DFT results

- SrBi2In2O7 in R32: DFT-HSE06 calculated band gap 4.14 eV
- In2Ga2SSe3 in Pm: HSE06+D3(BJ) calculated band gap 1.43 eV
- SbSe2S3F in P1, on the lattice of AsSe2S3F: GW (G0W0@r2SCAN) calculated band gap 1.47 eV
- Al3AsSb2 in I-4m2, -3.6% biaxial strain in the (001) plane, other dimensions held: optB86b-vdW calculated band gap 0.95 eV
- HfAgGa2 in P4/mmm, on the lattice of NbAgGa2: DFT-HSE06 calculated band gap 0.00 eV
- GaAl5NAs5 in P3m1: HSEsol calculated band gap 0.56 eV
- FeGa in P6/mmm: r2SCAN+rVV10 calculated band gap 0.00 eV
- KRb3Sr4Bi4 in I4mm, +1.2% biaxial strain in the (001) plane: DFT-HSE06 calculated band gap 1.11 eV
- AlScIn2N4 in Cmmm: DFT-r2SCAN calculated band gap 1.54 eV
- Mg2Zn4Se3Te3 in P3m1: DFT-r2SCAN calculated band gap 1.15 eV
- beta-lithium antimonide: RS-DDH calculated band gap 1.23 eV; vs lab value: band gap 1.25 eV (β)
- kotulskite (palladium monotelluride), +2.4% uniaxial strain along [1-100]: HSE12 calculated band gap 0.00 eV; vs lab value: unstrained PdTe (P63/mmc): band gap 0 eV (a metal, no gap)
- In2Ga2SbAs3 in C2: optB88-vdW calculated band gap 0.00 eV
- CsScCdCl6 in P312: DFT-PBEsol calculated band gap 3.63 eV
- Li3Zn in Fm-3m: rMS-RPBEl calculated band gap 0.00 eV
- CaRu2Ge2 in I4/mmm: DFT-r2SCAN calculated band gap 0.00 eV
- HgPbS in P3m1: SCAN0 calculated band gap 0.92 eV
- MgZn4O5 in I4/mmm: DFT-HSE06 calculated band gap 3.07 eV; vs lab value: Mg0.2Zn0.8O (wurtzite, P63mc): band gap 3.58 eV (film, 300 K, UV-Vis transmittance and reflectance)
- ZrRu2TaN4 in P2/m: PBEsol+DMFT calculated band gap 0.00 eV
- LiBiF6 in P312: MVS calculated band gap 4.07 eV
- mercuric selenide in P3221, -0.75% uniaxial strain along [1-100]: MGGAC calculated band gap 1.95 eV; vs lab value: unstrained HgSe (F-43m): band gap 0.0 eV (zero-gap material)
- CdZn2SSe2 in I-4m2, on the lattice of MgZn2SSe2: DD-r2SCANH calculated band gap 2.52 eV
- AuYTe2 in R3m, on the lattice of AgYTe2: HSE06+D3(BJ) calculated band gap 0.00 eV
- Al2BAs2Sb in Imm2: DFT-HSE06 calculated band gap 1.48 eV
- TiRh5 in Cmmm, +2% uniaxial strain along [001]: DFT (LDA) calculated band gap 0.00 eV
- BaCa3Ge8 in R32: HISS calculated band gap 0.00 eV
- Hf2N2S in Immm, -3.6% uniaxial strain along [010]: DFT (LDA) calculated band gap 2.01 eV
- Cd3ZnSe4 in R3m: DD-r2SCANH calculated band gap 1.92 eV
- CuAgZn2 in Fm-3m: WC calculated band gap 0.00 eV
- MgHgS2 in R-3m: RS-DDH calculated band gap 2.93 eV
- LaLi4In in Cmmm: HSE03 calculated band gap 0.00 eV
- Pt2SnPdSe8 in P-1: DFT-r2SCAN calculated band gap 0.00 eV